crystal & space group & lab value & functional & average volume per atom [Å^3/atom] \\
\hline
CdMg$_{2}$CaTeSe$_{3}$ & Immm & - & r2SCAN & 24.4 \\
Ni$_{4}$PdPt$_{2}$ & R3m & - & PET-OMat-S (machine-learned potential) & 13.1 \\
Al$_{5}$GaSbAs$_{5}$ & Pmm2 & - & r2SCAN & 23.8 \\
CuPt$_{3}$ & R-3m & - & MEAM (force field) & 14.4 \\
Re$_{3}$Ti$_{5}$ & Pmm2 & - & r2SCAN+SOC & 15.7 \\
Cs2AgNbS4 & Fddd & volume 32.21 Å³/atom (diffraction) & PET-MAD-S 1.6+D3(BJ) (machine-learned potential) & 31.7 \\
CrAs$_{2}$ & Cmc2$_{1}$ & - & r2SCAN & 15.3 \\
Mg4Pt2Ag5Pd & Cm & - & MACE-MPA-0 (machine-learned potential) & 17.2 \\
Pt$_{2}$ScY & P4/mmm & - & PET-MAD-S 1.6 (machine-learned potential) & 19.4 \\
CuFe$_{2}$Zr$_{3}$ & P4/mmm & - & SevenNet-0 (machine-learned potential) & 16.6 \\
ordered Ag$_{2}$HgGeTe$_{0.5}$S$_{1.5}$Se$_{2}$ & P1 & - & PBEsol & 25.0 \\
Rh$_2$NiInC & #123 & - & r2SCAN & 12.9 \\